LDA run on V2W3C2N3 [P-6m2] finished: formation energy = -0.71 eV per atom
r2SCAN run on orthorhombic Nb₃Ta₂ [Fmmm, no. 69] (remark: without LO-TO splitting) finished: highest zone-center phonon frequency = 163 cm⁻¹
HSE06 run on Sr3PdAl3Ge2 [P-62m], on the lattice of Ca3PdAl3Ge2 finished: calculated band gap = 0.00 eV
HSE06 run on In4AuSb5 [Imm2] finished: calculated band gap = 0.00 eV
HSE12s run on monoclinic GaAlTe₃ [Cc, no. 9], -2% (100) biaxial strain finished: volume = 31.3 Å³ per atom
r2SCAN run on Zr2TaNbGe2 [P-4m2] finished: density = 8.922 g/cm³, mean distance to the nearest neighbour = 2.770 Å, lattice constant a = 3.851 Å, lattice constant c = 7.550 Å, mean distance from the Zr site to its 5 nearest neighbours = 2.827 Å
r2SCAN run on trigonal Fe₂SrO₆ [P3̄1m, no. 162], cell parameters taken from SrRu₂O₆ finished: net magnetic moment = 0.67 μB per atom
SCAN run on trigonal ZrAu₂Cl₆ [P3̄m1, no. 164] finished: mean electron effective mass = 0.40 electron masses
PET-OMat-S (machine-learned potential) run on tetragonal NiCoHfSi₂ [I4̄m2, no. 119] finished: bulk modulus = 179 GPa
HSE06 run on orthorhombic BiBa₄AsO₈ [Cmmm, no. 65], ε_[100] = +0.75%, uniaxial finished: volume = 16.7 Å³ per atom
PBEsol run on tetragonal AlMg₂Y₃ [P4/mmm, no. 123] (remark: without LO-TO splitting) finished: highest zone-center phonon frequency = 234 cm⁻¹
PBEsol+DMFT run on cubic AlPtCoMn [F4̄3m, no. 216] finished: largest lasting moment of a d shell in the paramagnet = 3.686 μB, largest instantaneous moment of a d shell = 3.820 μB
HSE06 run on orthorhombic CdMg₃O₄ [Imm2, no. 44] finished: calculated smallest direct gap = 3.625 eV
r2SCAN+SOC run on V8Pd [I4/mmm] finished: volume = 13.4 Å³ per atom
PET-OMat-S (machine-learned potential) run on Ni2In3Sn [Fmm2] finished: volume = 18.9 Å³ per atom
PET-OMat-S (machine-learned potential) run on Heusler Ga₂RhLi finished: formation energy = -0.54 eV per atom
PBEsol run on rhombohedral WY₆O₁₂ [R3̄, no. 148], -1.5% (112̄0) biaxial strain finished: energy relative to the unstrained cell = 4.904 meV/atom, mean in-plane stress, positive in tension = -4.019 GPa
MS-PBEl run on tetragonal ZnLiAsO₄ [I4̄, no. 82] finished: volume = 13.4 Å³ per atom
PET-OMAD-S (machine-learned potential) run on chalcopyrite AgTlSe2 [I-42d], -0.75% biaxial strain in the (100) plane finished: volume = 28.3 Å³ per atom [expt.: unstrained AgTlSe2 (P-31m): volume = 28.01 Å³/atom (diffraction)]
PET-OMat-S (machine-learned potential) run on rhombohedral barium bismuth oxide, ε_[0001] = -1.6%, uniaxial (remark: without LO-TO splitting) finished: highest zone-center phonon frequency = 468 cm⁻¹ [expt.: unstrained BaBiO3 (monoclinic distorted perovskite, C2/m): highest zone-centre phonon = 570 cm⁻¹ (Raman scattering)]
HSE06 run on Zr6Ta3Ir2Rh [Cmmm], +2.25% biaxial strain in the (100) plane finished: density of states within about 0.4 eV of the Fermi level = 0.652 states/eV per atom, energy relative to the unstrained cell = 15.30 meV/atom, mean in-plane stress, positive in tension = 5.450 GPa
PBEsol run on rhombohedral Mg₅Se₂Te₃ [R3m, no. 160] finished: formation energy = -0.96 eV per atom
r2SCAN run on Sr4Ir2Pt2C3N [Fmmm] finished: density of states within about 0.4 eV of the Fermi level = 0.330 states/eV per atom, highest zone-centre vibration of the computed cell = 927.7 cm⁻¹
r2SCAN run on tetragonal AlZnTa [P4/nmm, no. 129] finished: density = 9.228 g/cm³, mean distance to the nearest neighbour = 2.726 Å, lattice constant a = 3.423 Å, lattice constant c = 8.393 Å, mean distance from the Zn site to its 10 nearest neighbours = 2.773 Å
r2SCAN+SOC run on hexagonal MoHfN₂ [P6̄m2, no. 187] finished: volume = 12.6 Å³ per atom
MACE-MPA-0 (machine-learned potential) run on Ta2PtAl3 [R-3m] (remark: without LO-TO splitting) finished: highest zone-center phonon frequency = 451 cm⁻¹
HISS run on hexagonal nickel monoboride [P6₃/mmc, no. 194] finished: calculated band gap = 0.00 eV [expt.: NiB (Cmcm): band gap = 0 eV (metallic, no gap)]
r2SCAN run on tetragonal HgAg₂SiTe₄ [I4̄2m, no. 121] (remark: without LO-TO splitting) finished: highest zone-center phonon frequency = 343 cm⁻¹
HSE06+D3(BJ) run on hexagonal C₆N₆O₃ [P6₃/m, no. 176] finished: lowest optical phonon at the zone centre (negative if imaginary) = 57.48 cm⁻¹
PBEsol run on hexagonal Zn₂Pd₄YCa [P6̄m2, no. 187] finished: density of states within about 0.2 eV of the Fermi level = 0.405 states/eV per atom, shear modulus (Hill average) = 35.97 GPa, Young's modulus (Hill average) = 95.13 GPa, elastic constant C11 = 157.8 GPa, elastic constant C12 = 84.05 GPa, elastic constant C13 = 57.61 GPa
r2SCAN-L run on Rh2CuAl [Fm-3m] finished: volume = 13.2 Å³ per atom
AM05 run on monoclinic MgCaSrSe₃ [C2/c, no. 15] finished: calculated band gap = 2.21 eV